DFT results

compound & space group & system & method & cell volume per atom [Å^3/atom] & measured \\
\hline
ThRhC2 & Amm2 & - & DFT-PBEsol & 14.1 & - \\
Ta$_{3}$Be$_{2}$ intermetallic & P4/mbm & - & DFT-r2SCAN & 14.1 & - \\
IrLuPo & F$\bar{4}$3m & - & r2SCAN+rVV10 & 23.5 & - \\
Cu3Au-type Au$_{3}$Li & - & - & DFT-PBE & 16.7 & volume = 15.68 Å³/atom (diffraction) \\
La$_{2}$NiI (lanthanum nickel iodide) & P6$_{3}$/mmc & nonmagnetic calculation & r2SCAN+rVV10 & 30.8 & - \\
BaCuSb (barium copper antimonide) & P6$_{3}$/mmc & - & r2SCAN+rVV10 & 28.7 & - \\
BrCdCl & P2$_{1}$/c & - & r2SCAN+rVV10 & 26.8 & - \\
stibioclaudetite (SbAsO3) & P21/c & - & rev-vdW-DF2 & 16.2 & volume = 16.33 Å³/atom (diffraction) \\
Dy2S3 & Pnma & - & DFT-r2SCAN & 21.4 & volume = 21.38 Å³/atom (diffraction) \\
antimony triselenide (Sb$_{2}$Se$_{3}$) & P2$_{1}$/c & - & r2SCAN+rVV10 & 28.7 & Sb2Se3 (Pnma): volume = 26.92 Å³/atom (diffraction) \\
AcS (actinium sulfide) & Fm$\bar{3}$m & - & DFT-PBE & 28.2 & - \\
Ru$_{2}$TiGe (ruthenium titanium germanide) & Fm$\bar{3}$m & - & DFT-r2SCAN & 13.8 & - \\